α-Ca3Al2N4: calculated and measured properties

### Volume
| source | value | notes |
|---|---|---|
| r²SCAN | 13.56 Å³/atom | calculated |
| lab | 13.71 Å³/atom | 293 K, diffraction |